Computed values

GW (G₀W₀@HSE06) run on LiGeNO (Pmmn) finished: theoretical smallest direct gap = 4.103 eV
HSE06 run on stannite Cu2ZnGeS4 (I-42m), +1.6% uniaxial strain along [001] finished: theoretical smallest direct gap = 1.704 eV, energy relative to the unstrained cell = 0.922 meV/atom, uniaxial stress, positive in tension = 0.993 GPa [observed: unstrained Cu2ZnGeS4 (stannite, I-42m): band gap = 2.25 eV (300 K, direct)]
LDA (VWN) run on NaSrInF6 (P312, No. 149) finished: theoretical smallest direct gap = 5.426 eV
sX-LDA run on In4GaN5 (Imm2, No. 44) finished: theoretical smallest direct gap = 0.407 eV [observed: Ga0.2In0.8N (alloy, P63mc): band gap = 0.98 eV (film, 10 K, photoluminescence)]
PBEsol+D3(BJ) run on Cs3Au2Br (P4/mmm, No. 123) finished: theoretical smallest direct gap = 2.182 eV
revPBE0 run on Na2Li2SrP2 (R-3m) finished: theoretical smallest direct gap = 2.641 eV
PBEsol run on Cd2Zn3S2Te3 (R3m), at 1 GPa (remark: doubtful: the gap is so narrow that the bands may be crossed or inverted) finished: theoretical smallest direct gap = 0.041 eV
HSE06 run on RbAlBr6 (P1, No. 1) finished: theoretical smallest direct gap = 3.633 eV, shear modulus (Hill average) = 1.27 GPa, Young's modulus (Hill average) = 3.39 GPa, Poisson's ratio (Hill average) = 0.338, longitudinal speed of sound in a polycrystal = 1.348 km/s, transverse speed of sound in a polycrystal = 0.667 km/s
DD-RSH-CAM run on SrCoO6I (P312, No. 149), in the SrRhO6I lattice finished: theoretical smallest direct gap = 6.549 eV
LDA run on Li2GaScO4 (P2/m) finished: theoretical smallest direct gap = 3.854 eV
GW (G₀W₀@PBEsol) run on dehydroxylated pyrophyllite (Al2Si4O11), +0.75% (001) biaxial strain finished: theoretical smallest direct gap = 7.177 eV
r2SCAN run on 3R-AgGaO2, uniaxial strain ∥ [1-100]: +1.5% finished: theoretical smallest direct gap = 2.265 eV [observed: unstrained AgGaO2 (β, cristobalite structure, Pna21): band gap = 2.18 eV]